Calculated properties

Within PBEsol+U+SOC, double perovskite Ba2MnWO6 (space group Fm-3m) (remark: not the ground state) is found to have a largest spin moment on one atom of 4.586 μB and a largest orbital moment on one atom, in size of 0.006 μB. As measured, Ba2MnWO6 (Fm-3m) has an ordered moment of 4.5 μB (for Mn, give or take 0.1, at 2 K, by neutron diffraction, on a powder).

Within MACE-MPA-0 (machine-learned potential), Zn$_2$SbTe (space group P$\bar{6}$m2) is found to have a lowest optical phonon at the zone centre (negative if imaginary) of 61.00 cm⁻¹.

SnZn4Se5 (space group I-4m2) was studied in optB88-vdW, where its theoretical band gap equals 0.79 eV.

Within HSE, NbVW (space group I4mm) is found to have a density of states within about 0.2 eV of the Fermi level of 0.874 states/eV per atom, a mean Fermi velocity of 5.145 10⁵ m/s, an elastic constant C11 of 307.9 GPa, an elastic constant C12 of 205.5 GPa, an elastic constant C13 of 172.4 GPa and an elastic constant C33 of 333.8 GPa.

Within optB88-vdW, PbIn$_2$S$_2$Te$_2$ (space group R3m) is found to have a volume of 29.0 Å³/atom.

ordered Sn$_{0.125}$Si$_{0.875}$ (space group P$\bar{4}$m2) was studied in HSE, where its theoretical band gap equals 0.86 eV.

Within r2SCAN+D3(BJ), RbAlTe$_2$ (space group C2/c) is found to have a formation energy of -0.95 eV/atom.

Within PET-MAD-S 1.6 (machine-learned potential), Cs2TiBr5I (space group I4mm) is found to have an elastic constant C44 of 7.87 GPa, a Poisson's ratio (Hill average) of 0.300, a longitudinal speed of sound in a polycrystal of 2.070 km/s, a transverse speed of sound in a polycrystal of 1.106 km/s and an elastic Debye temperature of 111.0 K.

3R-NbSe$_2$ was studied in optB88-vdW, where its volume equals 23.0 Å³/atom. In experiments on it, the volume is 21.62 Å³/atom (diffraction).

Within r²SCAN, B$_2$NP (space group I$\bar{4}$2d) (uniaxially strained by +2% along [100]) is found to have a volume of 8.7 Å³/atom.

SbGa$_3$N$_2$As$_2$ (space group P3m1) was studied in LDA, where its volume equals 16.6 Å³/atom.

Within RPA@r2SCAN, ZrIr2In (space group Fm-3m) is found to have a formation energy of -0.63 eV/atom.

Within GGA-PBEsol, BaYS$_2$F (space group P4/mmm) is found to have a hole mass (harmonic mean over directions) of 0.540 m_e, a shear modulus (Hill average) of 37.42 GPa, a Young's modulus (Hill average) of 94.85 GPa, an elastic constant C11 of 145.2 GPa and an elastic constant C12 of 32.76 GPa.

ordered CdSiP$_{1.5}$Sb$_{0.5}$ (space group C2) was studied in LDA, where its mean electron effective mass equals 0.20 m_e.

Within GGA-PBEsol, Na$_2$CaSnSTe$_3$ (space group Cm) (under biaxial strain of +1% in the (100) plane) is found to have a lowest optical phonon at the zone centre (negative if imaginary) of 26.85 cm⁻¹.

Within GGA-PBEsol, Ti$_2$ZrAl$_5$ (space group I4/mmm) (remark: without LO-TO splitting) is found to have a highest zone-center phonon frequency of 335 cm-1.

Within WC, zincblende MgS is found to have a theoretical smallest direct gap of 3.313 eV.

MgAg$_2$SnSe$_4$ (space group P$\bar{4}$2m) (uniaxially strained by -1.5% along [001]) was studied in PET-MAD-S 1.6 (machine-learned potential), where its lowest optical phonon at the zone centre (negative if imaginary) equals 23.60 cm⁻¹.

Within MS-PBEl, zinc-blende MnTe is found to have a volume of 32.9 Å³/atom. Experimentally, MnTe (P63/mmc) has a volume of 25.70 Å³/atom (300 K, diffraction).

Within optB88-vdW, Ti2Rh2AsP (space group P-4m2) is found to have a volume of 16.6 Å³/atom.

Within HISS, ordered Ba$_{0.25}$Sr$_{0.75}$Sn$_{0.25}$Ge$_{0.75}$ (space group Pmm2) is found to have a volume of 31.5 Å³/atom.

Within r²SCAN, ordered Zr$_{0.5}$Ti$_{0.5}$GeSi (space group C2/m) is found to have a density of states within about 0.2 eV of the Fermi level of 0.542 states/eV per atom, a Drude plasma energy (mean over directions) of 5.679 eV and a resistivity times mean free path, ρλ (mean over directions) of 10.36 10⁻¹⁶ Ω m².

Within r²SCAN, WP (space group I4$_1$md) (remark: without LO-TO splitting) is found to have a highest zone-center phonon frequency of 454 cm-1.

LaAgZnGa$_2$ (space group I$\bar{4}$m2) was studied in HSE (remark: without LO-TO splitting), where its highest zone-center phonon frequency equals 223 cm-1.